Simulation summary

[PBE] C15 LuRh2 (Fd-3m): heat of formation = -0.73 eV/atom
[BEEF-vdW] V (Im-3m): V/N = 13.5 A^3/atom [experiment: volume 13.82 Å³/atom (diffraction)]
[vdW-DF3-opt2] Cd1 Na2 S4 Sn1 (C2, monoclinic): V/N = 26.4 A^3/atom
[r2SCAN] Bi1 Ge1 Rb1 S4 (P21/c, monoclinic): cell parameter a = 6.657 angstrom, unit-cell parameter b = 6.913 angstrom, c-axis length = 18.087 angstrom, interaxial angle β = 108.11 degrees
[LC-ωPBE] sulvanite Cu3NbSe4 (P-43m), on the r2SCAN structure: calculated electronic band gap = 6.69 eV [experiment: optical gap 2.17 eV (from a Tauc plot for direct transitions, at an unstated temperature, by diffuse reflectance, on a powder)]
[rVV10] Ce1 Co1 In5 (P4/mmm, tetragonal): spin moment per Ce atom = 0.73 μB, spin moment per Co atom = 0.13 μB
[RPBE] alpha-NiS (P63/mmc, hexagonal): bulk modulus B0 = 94 GPa [experiment: bulk modulus 156 GPa (NiAs type, diamond-anvil powder XRD)]
[PBEsol] ZB InAs: bulk modulus B0 = 56 GPa [experiment: bulk modulus 58 GPa (300 K)]
[HSEsol] rocksalt RbBr (remark: of the electrons alone, at long wavelengths): index of refraction = 1.56, optical birefringence = 0.000 [experiment: refractive index 1.553 (single crystal, at 589 nm, 298 K)]
[revTPSS] rutile MnF2: longitudinal elastic wave velocity = 5.65 km/s, speed of sound (shear) = 2.59 km/s, Debye temp. = 356 K [experiment: longitudinal speed of sound 5.777 km/s (rutile, 298 K, isotropic Hill average from single-crystal elastic constants, ultrasonic pulse), transverse speed of sound 2.76 km/s (rutile, polycrystal), Debye temperature 367 K (rutile type, derived from elastic constants)]
[LDA] tetragonal zircon BiVO4: V/N = 13.8 A^3/atom [experiment: volume 14.63 Å³/atom (diffraction)]
[BLYP] full-Heusler Co2MnGe: V/N = 12.3 A^3/atom
[r2SCAN] H3 O6 Rb1 Se2 (P212121, orthorhombic): cell parameter a = 5.941 angstrom, unit-cell parameter b = 6.268 angstrom, c-axis length = 17.840 angstrom [experiment: a = 5.919, b = 6.252, c = 17.951 Å (diffraction, on the paper's own axes)]
[r2SCAN+D3] C14 HfAl2 (P63/mmc): V/N = 16.8 A^3/atom
[rVV10] Na2 O7 Ti3 (P21/m, monoclinic): cell parameter a = 8.619 angstrom, unit-cell parameter b = 3.816 angstrom, c-axis length = 9.241 angstrom, interaxial angle β = 101.80 degrees
[HSEsol] B2 YRh: total magnetic moment per atom = 0.00 μB per atom
[vdW-DF2] rock-salt RbI (Fm-3m): V/N = 52.2 A^3/atom [experiment: volume 49.21 Å³/atom (diffraction)]
[vdW-DF2] EuIrGe3 (I4mm): heat of formation = -0.48 eV/atom
[MS2] pyrite-type MnSe2: cell parameter a = 6.354 angstrom [experiment: a = 6.43 Å (cubic)]
[LAK] Ag2 I4 Mo1 O14 (C2/c, monoclinic): calculated electronic band gap = 2.32 eV
[OFR2] I3 Pb1 Tl1 (Cmcm, orthorhombic): cell parameter a = 4.585 angstrom, unit-cell parameter b = 14.897 angstrom, c-axis length = 11.724 angstrom [experiment: a = 4.622, b = 14.871, c = 11.814 Å (295 K, powder X-ray diffraction, on the paper's own axes)]
[B3LYP] dwornikite (NiSO4·H2O): bulk modulus B0 = 61 GPa [experiment: bulk modulus 63.4 GPa (single crystal, single-crystal XRD in a diamond-anvil cell to 2.3 GPa)]
[HSE06] Mn7 O12 Si1 (I41/acd, tetragonal): spin moment per Mn atom = 4.27 μB
[LDA] K3Ta2AsSe11 (Cc): cell parameter a = 14.576 angstrom, unit-cell parameter b = 12.559 angstrom, c-axis length = 9.627 angstrom, interaxial angle β = 100.10 degrees
[PBE+D3] Ba3MgNb2O9 (P-3m1): V/N = 13.7 A^3/atom [experiment: volume 13.65 Å³/atom (diffraction)]
[PBE+D3] Zn2SiO4-I: cell parameter a = 14.028 angstrom, c-axis length = 9.353 angstrom [experiment: a = 13.94, c = 9.309 Å (willemite, phenacite type)]
[r2SCAN0] scheelite-type BaWO4, structure relaxed at the r²SCAN level: calculated electronic band gap = 7.42 eV
[rev-vdW-DF2] Cl1 Cr1 O1 (Pmmn, orthorhombic): G_iso = 29.6 GPa, E_iso = 72.3 GPa, effective isotropic Poisson ratio = 0.220, C11 = 146 GPa, C12 = 27.0 GPa, C13 = 14.2 GPa
[vdW-DF3-opt2] Ba2 Cu1 O6 Te1 (C2/m, monoclinic): heat of formation = -1.97 eV/atom
[optB88-vdW] ferroelectric Sn2P2S6: V/N = 23.5 A^3/atom [experiment: volume 22.86 Å³/atom (diffraction)]
[revTPSS] MnP-type PtGe (Pnma): cell parameter a = 5.730 angstrom, unit-cell parameter b = 3.693 angstrom, c-axis length = 6.074 angstrom [experiment: a = 5.732, b = 3.701, c = 6.088 Å (diffraction, on the paper's own axes)]
[HSE06] AlSb (F-43m): ε∞ = 9.99 [experiment: electronic permittivity 10.24 (zincblende, from refractive index)]